LDA (VWN) gives AuSrAs [No. 187] (biaxially strained by -2.4% in the (0001) plane) a density of states within about 0.2 eV of the Fermi level of 0.296 states/eV per atom and a mean Fermi velocity of 4.019 10⁵ m/s.
HSE06+D3 gives C6H4BrNO [No. 14] (at a pressure of 6 GPa) a calculated smallest direct gap of 3.790 eV and a hole mass (harmonic mean over directions) of 2.685 m_e.
DFT (PBEsol) predicts that ZnSrS2O8 [No. 147] has a volume of 12 Å³ per atom.
DFT (PBEsol) predicts that CuAgF6 [No. 148] has an energy of formation of -1.2 eV per atom.
r²SCAN+rVV10 predicts that ScNi5 [P6/mmm] has a density of states within about 0.2 eV of the Fermi level of 0.725 states/eV per atom, a spin polarisation near the Fermi level of -51.06 % and a largest spin moment on one atom of 0.472 μB.
LAK gives SnZn4Au5 [No. 123] (remark: doubtful) a density of states within about 0.2 eV of the Fermi level of 0.257 states/eV per atom.
DFT-LDA gives SnSc6Te10 [R-3m] (-1.5% biaxial strain in the (0001) plane) (remark: doubtful: the gap is so narrow that the bands may be crossed or inverted) a calculated smallest direct gap of 0.680 eV.
SevenNet-0 (machine-learned potential) predicts that γ''-FeN has a shear modulus (Hill average) of 26.82 GPa, a Young's modulus (Hill average) of 77.65 GPa, an elastic constant C11 of 277.1 GPa, an elastic constant C12 of 232.8 GPa, an elastic constant C44 of 30.49 GPa and a Poisson's ratio (Hill average) of 0.448.
r2SCAN meta-GGA gives TiV4C5 [No. 166] (+2% equibiaxial strain in (0001), other strain components zero) (remark: doubtful) an energy relative to the unstrained cell of 16.59 meV/atom.
r²SCAN+D3(BJ) predicts that InGa2Te4 [Pm] has a density of 6.088 g/cm³, a mean distance to the nearest neighbour of 2.726 Å, a lattice constant a of 7.441 Å, a lattice constant b of 4.077 Å, a lattice constant c of 13.79 Å and a β of the conventional cell of 94.61 °.
r2SCAN meta-GGA gives Ni9CrSc2 [No. 123] (with the lattice vectors of Sc2CrPt9) a mean distance to the nearest neighbour of 2.751 Å and a mean distance from the Ni site to its 12 nearest neighbours of 2.800 Å.
rVV10 gives C4H4TlI3N2 [P-1] (remark: doubtful) a hole mass (harmonic mean over directions) of 3.111 m_e.
vdW-DF-C09 gives SnAgMn2S4 [No. 121] a net moment of 0.0 μB per atom.
mBEEF gives GaAs [P2/m] a volume of 18 Å³ per atom. As measured, GaAs (F-43m) has a volume of 22.59 Å³/atom (diffraction).
PET-OMat-S (machine-learned potential) predicts that ZnCr2N [No. 194] (remark: doubtful: it relaxed to a cell whose proportions differ from the given one's by over 8%) has a lowest optical phonon at the zone centre (negative if imaginary) of 78.99 cm⁻¹.
r2SCAN meta-GGA predicts that SiO2 [No. 9] (under +3% shear between [010] and [001]) has a mean electron mass of 0.55 electron masses. Experiment gives SiO2 (amorphous) an electron mass of 0.5 m_e (film, tunnelling effective mass, thermally grown thin oxide, Fowler-Nordheim tunnelling).